Calculated properties

According to r²SCAN+U, Fe6Sr4O13 (Iba2, No. 45) has a computed direct gap E_g^dir of 1.45 eV.
At the r²SCAN level, the Ga2Ta3(310) surface (P4/mbm, No. 127) shows a γ_surf of 2.61 J/m2.
At the derived from VASP (r²SCAN) and from the RPA on formation and cohesion (on r²SCAN's orbitals) level, Ru3CaB2 (P6/mmm, No. 191) shows a discrepancy in energy of formation between the random-phase approximation and the exchange-correlation functional of 0.10 eV per atom.
According to r²SCAN, the PbNi6Y12(110) surface (Im-3, No. 204) (a different cut) has a γ_surf of 1.15 J/m2.
According to r²SCAN+rVV10, InSc3S6 (R3, No. 146) has a bulk modulus B_0 of 89 GPa.
According to the RPA on formation and cohesion (on r²SCAN's orbitals), SnGe7 (P-43m, No. 215) (remark: from white Sn) has an ACFDT-RPA formation energy of 0.03 eV per atom.
At the r²SCAN+rVV10 level, InNaSi2O6 clinopyroxene shows a volume per atom of 11.5 Å3/atom. Experiment gives InNaSi2O6 (C2/c) a volume of 11.59 Å³/atom (diffraction).
At the r²SCAN level, LiMgAs (F-43m) shows a volume per atom of 19.6 Å3/atom.
According to r²SCAN, Sc3S2 (R-3m, No. 166) (remark: the magnetic order is undecided) has a largest site-resolved magnetic moment of 0.31 μ_B, a magnetisation μ_0M of 0.00 T, a Fermi-level spin polarization magnitude of 0.00 % and an energy gain of the FM state over the most stable alternative spin configuration of -2 meV per magnetic atom.
According to GW (G0W0@r²SCAN), Cd4Te2SeS (I-4) has a computed band gap of 1.69 eV.
According to GW (G0W0@r²SCAN), InSiSe3 (P-31m) has a computed band gap of 2.25 eV.
According to r²SCAN, Al2MgSe2S2 (R-3m, No. 166) has a ρ of 3.16 g/cm³ and a cohesion energy of 4.04 eV per atom.